{"compound": "rhombohedral MgZn₄SSe₄", "space_group": "R3m, #160", "system": "at 4.5 GPa", "method": "r²SCAN", "lattice parameter along the a axis [angstrom]": 3.917, "unit-cell edge length c [angstrom]": 48.26, "mass density [g/cm^3]": 4.924, "nearest-neighbor distance averaged over all atoms [angstrom]": 2.381, "smallest first-neighbour distance of zinc [angstrom]": 2.290, "largest Zn–ligand distance in the first coordination shell [angstrom]": 2.411}
{"compound": "triclinic Mg₅CdS₂Se₂Te₂", "space_group": "P1, #1", "method": "r2SCANh", "calculated bandgap [eV]": 2.79}
{"compound": "trigonal InAl₂As₃", "space_group": "P3m1, #156", "method": "r2SCAN-L", "average volume per atom [Å³/atom]": 24.7}
{"compound": "rhombohedral SrPtAuIn", "space_group": "R3m, #160", "method": "PBEsol", "calculated bandgap [eV]": 0.00}
{"compound": "zinc-blende GeC", "method": "PBEsol", "maximum zone-centre phonon frequency ω_max of the modelled cell [1/cm]": 746.8}
{"compound": "orthorhombic SO₂", "space_group": "P2₁2₁2₁, #19", "system": "at 4 GPa", "method": "rVV10", "calculated bandgap [eV]": 2.11}
{"compound": "tetragonal ZnAgCu", "space_group": "I4mm, #107", "method": "r²SCAN", "mass density [g/cm^3]": 9.293, "nearest-neighbor distance averaged over all atoms [angstrom]": 2.574, "lattice parameter along the a axis [angstrom]": 2.900, "unit-cell edge length c [angstrom]": 10.06, "mean distance d_avg of the 12 nearest atoms from the Zn site [angstrom]": 2.717}
{"compound": "GaP", "observed": "volume = 20.24 Å³/atom (diffraction)", "method": "GFN1-xTB (tight binding)", "average volume per atom [Å³/atom]": 22.6}
{"compound": "orthorhombic Ca₄Au₄Bi₃As", "space_group": "Imm2, #44", "method": "PBEsol", "remark": "without LO-TO splitting", "top zone-centre optical mode [1/cm]": 208}
{"compound": "rhombohedral BaAsH", "space_group": "R3m, #160", "method": "r²SCAN", "directionally averaged hole effective mass (harmonic mean) [m_0]": 0.326}
{"compound": "tetragonal Mg₅Au", "space_group": "P4/mmm, #123", "method": "SCAN", "formation energy from the elements [eV/atom]": -0.27}
{"compound": "Ba2RuAlO6", "space_group": "Fm-3m", "system": "+3% shear strain between [110] and [001]", "method": "r2SCAN+D3(BJ)-ATM", "remark": "not the ground state", "largest single-site spin moment (m_max) [Bohr magnetons]": 1.683, "elastic strain energy [meV per atom]": 4.642, "shear stress τ [GPa]": 4.052}